TM gives VWMoSi6 (Fmm2) a heat of formation of -0.62 eV per atom.
rigid-ion Morse (force field) predicts that cubic CaSiO3 perovskite (Pm-3m) (+3% biaxial strain in the (110) plane) has a volume of 10.1 Å^3/atom. Measurements on unstrained CaSiO3 (P-1) find a volume of 12.18 Å³/atom (diffraction).
GGA-PBEsol gives KCuTe (P-6m2) a heat of formation of -0.55 eV per atom.
AM05 predicts that CdHOBr (P63mc) (+3% biaxial strain in the (0001) plane) has a direction-averaged optical dielectric constant of 4.261, a n_∞ (orientational average) of 2.064 and an extraordinary minus ordinary refractive index of -0.077.
HSE predicts that Co2NiAl (P4/mmm) (3 GPa) has a total magnetic moment per atom of 0.84 μB/atom.
HSE predicts that MnCo2Sn (Fm-3m) (+3% biaxial strain in the (001) plane, other dimensions held) (remark: doubtful) has a strain energy E_s of 14.09 meV per atom and an avg. in-plane stress (+ = tension) of 4.357 GPa.
WC gives HfV2Al4 (I4/mmm) (in the HfV2Ga4 lattice) a density of states N(E) averaged over approximately E_F ± 0.2 eV of 0.463 states/eV per atom.
GGA-PBEsol predicts that Nb4WMo (P-3m1) has a bulk resistivity × MFP, c direction of 5.899 10⁻¹⁶ Ω m².
r²SCAN+D3(BJ) predicts that CdI2-type hafnium(IV) sulfide (ε_biax = +0.75% in the (0001) plane) has a strain energy E_s of 1.265 meV per atom and an avg. in-plane stress (+ = tension) of 1.318 GPa.
GGA-PBEsol predicts that TlGeGaF6 (P3) (in the TlSnGaF6 lattice) has a computed minimum direct band gap of 4.414 eV.
PET-OMat-S (machine-learned potential) predicts that Ba2ZnGa (P4/mmm) has an elastic modulus C44 of 17.65 GPa, a Poisson's ratio (Voigt–Reuss–Hill average) of 0.252, a longitudinal sound velocity v_l (polycrystalline) of 2.919 km/s, a polycrystalline transverse sound velocity of 1.680 km/s and a Debye temperature Θ_D from the average sound velocity of 169.9 K.
GGA-PBEsol gives BaSiSe3 (C2/m) (remark: doubtful) a hole conductivity effective mass (directional harmonic mean) of 0.759 m_e.
HSE12 predicts that Pt2Mo-type VNi2 has a volume of 10.9 Å^3/atom. In the lab, it shows a volume of 11.57 Å³/atom (diffraction).
SG4 gives In2Ga (C2/m) a volume of 22.8 Å^3/atom.
GGA-PBEsol gives Al3B2P5 (Imm2) a lowest ω_opt(Γ) (< 0 if imaginary) of 102.2 cm⁻¹, a κ_l,avg (300 K) of 37.70 W m-1 K-1 and a direction-averaged lattice contribution to the thermal conductivity at 300 K with every element isotopically pure of 38.05 W m-1 K-1.
GGA-PBEsol gives RbScO2 (P63/mmc) (+2% uniaxial strain along [1-100]) a static ε_r of 19.8.
PBE0 predicts that SrAgSb (P63mc) (in the CaAgSb lattice) (remark: doubtful: the step to a band edge, which was taken from another method's bands, may not hold here) has a computed energy band gap of 1.19 eV.
HISS predicts that Co3Si (P63/mmc) (ε_biax = +3% in the (10-10) plane) has a volume of 10.2 Å^3/atom.
r²SCAN gives rutile tin(IV) oxide (biaxially strained by +3% in the (100) plane, cell otherwise fixed) a strain energy E_s of 31.47 meV per atom and an avg. in-plane stress (+ = tension) of 13.00 GPa.
SevenNet-l3i5 (machine-learned potential) gives Cd4SSe2Te (R3m) a lowest ω_opt(Γ) (< 0 if imaginary) of 20.28 cm⁻¹.
MACE-MPA-0 (machine-learned potential) predicts that GePdNi2Si2 (P4mm) (remark: without LO-TO splitting) has a highest-frequency Γ mode without LO–TO splitting of 311 cm⁻¹.
GGA-PBEsol gives HfCuSi2 (P4/nmm) (biaxially strained by +2.4% in the (001) plane, cell otherwise fixed) a density of states N(E) averaged over approximately E_F ± 0.2 eV of 0.423 states/eV per atom, a strain energy E_s of 17.83 meV per atom and an avg. in-plane stress (+ = tension) of 7.543 GPa.
PET-OMat-S (machine-learned potential) gives LiInZrSe3 (P21/m) a lowest ω_opt(Γ) (< 0 if imaginary) of 31.24 cm⁻¹.
PET-MAD-S 1.6 (machine-learned potential) gives MoSiGe (P3212) (+1.5% biaxial strain in the (0001) plane) (remark: without LO-TO splitting) a highest-frequency Γ mode without LO–TO splitting of 351 cm⁻¹.